Calculated properties

Calculations on SrClBr (space group R-3m) with HSE06 yield a calculated band gap of 5.84 eV.

Calculations on SrBa (space group Pm-3m) with HSE06 yield a calculated band gap of 0.00 eV.

With HSE12, we obtain for L12 SnNi<sub>3</sub> (space group Pm-3m) (+3% biaxial strain in the (001) plane, other dimensions held) a calculated band gap of 0.00 eV. In experiments on unstrained SnNi3 (P63/mmc), the band gap is 0 eV (metallic, no gap).

Calculations on TaWCo6 (space group P4/mmm) with r2SCAN yield a calculated band gap of 0.00 eV.

Calculations on Al<sub>2</sub>NP (space group Pmn2<sub>1</sub>) (+3% biaxial strain in the (001) plane) with r2SCAN0 yield a calculated band gap of 1.92 eV.

With HSEsol, we obtain for Al<sub>2</sub>Pt<sub>5</sub>Gd (space group I4/mmm) a calculated band gap of 0.00 eV.

With HSE06, we obtain for Al<sub>2</sub>GaN<sub>2</sub>As (space group P2<sub>1</sub>) a calculated band gap of 3.20 eV.

Calculations on BaPtAlIn (space group Cm) with HSE06 yield a calculated band gap of 0.00 eV.